First-principles data

| Formula | Symmetry | experiment | Method | Volume [Å³/atom] |
|---|---|---|---|---|
| Pt₅Ru | No. 123 | - | r2SCAN | 15.0 |
| PbIn₈Sb | No. 83 | - | r2SCAN | 27.2 |
| Al4Ti3SnTa2Nb2O24 | Pm | - | r2SCAN | 10.5 |
| YSc2Au6 | Immm | - | r2SCAN | 19.2 |
| TiNb3Te3I5 | Cm | - | r2SCAN+rVV10 | 30.0 |
| CdNi | No. 123 | CdNi (Fd-3m): volume 15.41 Å³/atom (293 K, diffraction) | r2SCAN | 14.7 |
| L12 Ir₃Zr | No. 221 | volume 15.33 Å³/atom (diffraction) | r2SCAN | 15.5 |
| CoFe₃U₂ | No. 166 | - | r2SCAN | 14.8 |
| CdZn2Sb3 | P21/c | - | r2SCAN | 27.2 |
| lead polonide (PbPo) | No. 194 | PbPo (Fm-3m): volume 35.77 Å³/atom (diffraction) | r2SCAN+rVV10 | 36.7 |
| Ta₂AgNaN₄ | No. 164 | - | HSE06 | 12.7 |
| Be₂Hf₄GeSiTe₂ | No. 25 | - | r2SCAN+rVV10 | 17.9 |